DFT results

[DFT (PBE)] gallium arsenide in P-3m1, Ga-site Zn, 1 of 18 replaced: unit cell dimension a = 3.763 Å, lattice constant c = 6.441 Å, mean dopant-site bond length (CN = 6) = 2.690 Å, volume change per atom = -0.372 %
[DFT (PBE)] MgZn5O6 in P3m1: computed max. energy gap near EF = 1.042 eV, computed energy separation between the highest filled and lowest empty states = 1.042 eV
[vdW-DF-cx] zirconia in P42/nmc, (100) surface, 7.2 Å thick (remark: doubtful: it includes the strain energy of another functional's geometry): surface energy σ = 1.34 J/m^2; vs experimental value: ZrO2 (tetragonal, P42/nmc): mean surface energy = 0.9 J/m² (nanostructure, surface enthalpy, nanocrystalline samples, area from XRD crystallite size, oxide melt solution calorimetry)
[PBE+D3(BJ)] Bi2Sb2Se3Te3 in Cm, Sn substituting for Bi (next to 6 Se), 1 in 6: computed max. energy gap near EF = 0.273 eV, computed energy separation between the highest filled and lowest empty states = 0.000 eV
[DFT (PBE)] ScInN2 in P3m1, (11-20) surface, 5.3 Å thick: conduction band minimum below the vacuum level = 3.48 eV
[r2SCAN+rVV10] Ge2Sb2Se5 in P-3m1, sheet, 2L: conduction band minimum below the vacuum level = 4.62 eV
[DFT-LDA] I-copper tungsten sulfide, sheet, 1-layer: computed bandgap energy = 1.69 eV; vs experimental value: Cu2WS4 (I-42m): optical gap = 2.1 eV (roughly, at an unstated temperature, by diffuse reflectance, on a powder)
[DFT (PBE)] tetragonal silicon disulfide, (110) surface, 8.0 Å thick: conduction band minimum below the vacuum level = 4.40 eV
[PBE+D3(BJ)] CdZn3O4 in P3m1, neutral vacant Cd site, pure-element reservoirs, 32-atom supercell (remark: doubtful: it includes the strain energy of another functional's geometry): formation energy E_f = 4.63 eV
[DFT-LDA] ZrNi5 in F-43m (remark: doubtful): density of states N(E) averaged over approximately EF ± 0.4 eV = 1.065 states/eV per atom
[DFT (PBE)] NiZnSn8 in C222: K0 = 50 GPa
[PET-OMat-S (machine-learned potential)] W4Mo in R-3m: enthalpy of formation = -0.01 eV atom⁻¹